r2SCAN+rVV10 predicts that Cs2PbBi2 in Ibam has a heat of formation of -0.36 eV per atom. r2SCAN gives CaAlCH in R-3m a V/N of 12.7 A^3/atom. r2SCAN predicts that HoRu2Si2 in I4/mmm has a crystallographic density D_x of 8.58 g/cc, an energy relative to competing phases of -169 meV atom⁻¹ and a total DOS at the Fermi energy of 0.43 per eV per atom. r2SCAN+U gives KNaNiO3 in Cmcm a V/N of 13.1 A^3/atom. r2SCAN predicts that NaSrCoH6 in F-43m has an optical permittivity ε_opt of 3.50, a lowest optical phonon frequency at Γ of 155 1/cm and a highest zone-centre phonon wavenumber with the longitudinal-optical (LO) correction of 1840 1/cm. HSE06 with spin-orbit coupling gives α-SnSe in Pnma a computed VBM–CBM gap of 0.92 eV. Experiment gives it a band gap of 0.9 eV (orthorhombic GeS type). r2SCAN+rVV10 gives Na2ZnSnSe4 in C2 a crystallographic density D_x of 4.32 g/cc, an energy relative to competing phases of 30 meV atom⁻¹ and an E_coh of 3.17 eV per atom. PET-OMat, anharmonic (SCPH), at 300 K, on a structure that the potential relaxed and DFT didn't gives LiPrCl4 in P-6 (temperature: 300) an equilibrium volume at room temperature (SCPH, MLIP) of 23.70 A^3/atom. r2SCAN predicts that SrTiN2 in I-42d has a heat of formation of -1.50 eV per atom. r2SCAN, of the electrons alone, at long wavelengths predicts that Sr3CaSi2S8 in P1 has an index of refraction (n) of 2.096 and a refractive index anisotropy (Δn) of 0.012. rev-vdW-DF2 predicts that MoTeSe in P63mc has a heat of formation of -0.45 eV per atom. HSE06 predicts that cubic cesium lead fluoride in Pm-3m has a computed VBM–CBM gap of 3.87 eV.